Measurements on HfN (Fm-3m) find a volume of 11.53 Å³/atom (diffraction). Calculations on HfN (F-43m) with PET-MAD-S 1.6 (machine-learned potential) yield a volume of 14.7 Å³ per atom.
Calculations on HfTi3Si2Ge2 (Pm) (at 3 GPa) with DFT (PBEsol) yield a volume of 15.4 Å³ per atom.
As measured, AgBr (Fm-3m) has a volume of 24.07 Å³/atom (diffraction). With DFT (PBEsol), we obtain for CsCl-type silver monobromide a volume of 21.4 Å³ per atom.
Calculations on HfSnO$_{4}$ (P$\bar{4}$2$_{1}$m) with PBE+U yield a volume of 12.8 Å³ per atom.
With DFT (r2SCAN), we obtain for CuAl$_{3}$ (Cmmm) a volume of 14.6 Å³ per atom.
With DFT (PBE), we obtain for Ba2CrReO6 (Fm-3m) (remark: doubtful) a volume of 13.0 Å³ per atom.
Calculations on Sc2Hf3C4O (R3m) with MACE-MPA-0 (machine-learned potential) yield a volume of 12.5 Å³ per atom.
Calculations on Ge4SSe3 (P4/mmm) with DFT (PBEsol) yield a volume of 20.9 Å³ per atom.
Calculations on InNa$_{3}$Se$_{2}$ (Pmmm) (under 0.5 GPa pressure) with DFT (r2SCAN) (remark: doubtful: the k-mesh, or the interpolation on it, may be too coarse) yield a volume of 30.5 Å³ per atom.
With DFT (PBEsol), we obtain for Ba$_{2}$TiSnO$_{6}$ (P4/mmm) (-0.8% isotropic strain within the (100) plane) a volume of 13.3 Å³ per atom.
Experimentally, RuO2 (P42/mnm) has a volume of 10.46 Å³/atom (diffraction). Calculations on rutile ruthenia with GFN1-xTB (tight binding) yield a volume of 10.6 Å³ per atom.
Calculations on Ta$_{2}$Nb$_{2}$MoRuN$_{6}$ (P$\bar{6}$) with DFT (PBE) yield a volume of 11.5 Å³ per atom.
Calculations on zinc-blende AlP (F-43m) (-0.8% biaxial strain in the (001) plane) with PBE+D3(BJ) yield a volume of 20.1 Å³ per atom.
With DFT (PBEsol), we obtain for SnSi4CGe4 (R3m) a volume of 20.9 Å³ per atom.
With CHGNet 0.3.0 (machine-learned potential), we obtain for BaCaRuO4 (I4mm) (-1% biaxial strain in the (001) plane) a volume of 14.4 Å³ per atom.
In experiments on unstrained Cs (Im-3m), the volume is 111.66 Å³/atom (78 K, diffraction). Calculations on bcc caesium (under uniaxial strain of -1.6% in the [001] direction) with vdW-DF2 yield a volume of 85.3 Å³ per atom.